Q: What does DFT-PBEsol give for PtNi2Cu3 [Cm, No. 8]?
A: The mean atomic volume is 11.7 Å3/atom.

Q: What does DFT-PBEsol give for La4Ir8Si7Ge [I-42m, No. 121]?
A: The mean atomic volume is 17.4 Å3/atom.

Q: What does DFT-r2SCAN give for Hf4PdCu [P4/mmm, No. 123]?
A: The mean atomic volume is 18.9 Å3/atom.

Task: estimate the r2SCAN+SOC result for Sr2LaRh [R3m, No. 160].
Answer: mean atomic volume 40.7 Å3/atom

Q: What does MACE-MPA-0 (machine-learned potential) give for Zn2Se3O [Pn-3m, No. 224]?
A: The mean atomic volume is 18.5 Å3/atom.

Task: estimate the HISS+SOC result for Ba4GaGe7 [P-6m2, No. 187].
Answer: mean atomic volume 27.6 Å3/atom

Task: estimate the DFT-r2SCAN result for TiVGe [I4/mmm].
Answer: mean atomic volume 15.0 Å3/atom

Task: estimate the DFT-r2SCAN result for Ni2AuIn2 [P4/mbm, No. 127].
Answer: mean atomic volume 16.0 Å3/atom

Task: estimate the DFT-HSE06 result for Cs2BaZnCdS4 [Cm, No. 8].
Answer: mean atomic volume 31.7 Å3/atom

Q: What does DFT-PBEsol give for Cd4S2TeSe [I-4, No. 82]?
A: The mean atomic volume is 27.8 Å3/atom.

Task: estimate the DFT-PBEsol result for Ca2MgCo2 [C2/m, No. 12].
Answer: mean atomic volume 19.8 Å3/atom

Q: What does BLYP give for ZrRu [Cmcm, No. 63]?
A: The mean atomic volume is 18.7 Å3/atom.
In experiments on ZrRu (Pm-3m), the volume is 17.16 Å³/atom (diffraction).

Task: estimate the DFT-r2SCAN result for BaSr3CaZn [I4/mmm].
Answer: mean atomic volume 46.1 Å3/atom

Q: What does DFT-PBEsol give for MgHgS2 [R-3m, No. 166]?
A: The mean atomic volume is 23.9 Å3/atom.

Task: estimate the DFT-r2SCAN result for Ta2Ti3Pt3 [Cmmm, No. 65].
Answer: mean atomic volume 16.1 Å3/atom

Q: What does DFT-HSE06 give for L12 AuAg3 [Pm-3m]?
A: The mean atomic volume is 17.6 Å3/atom.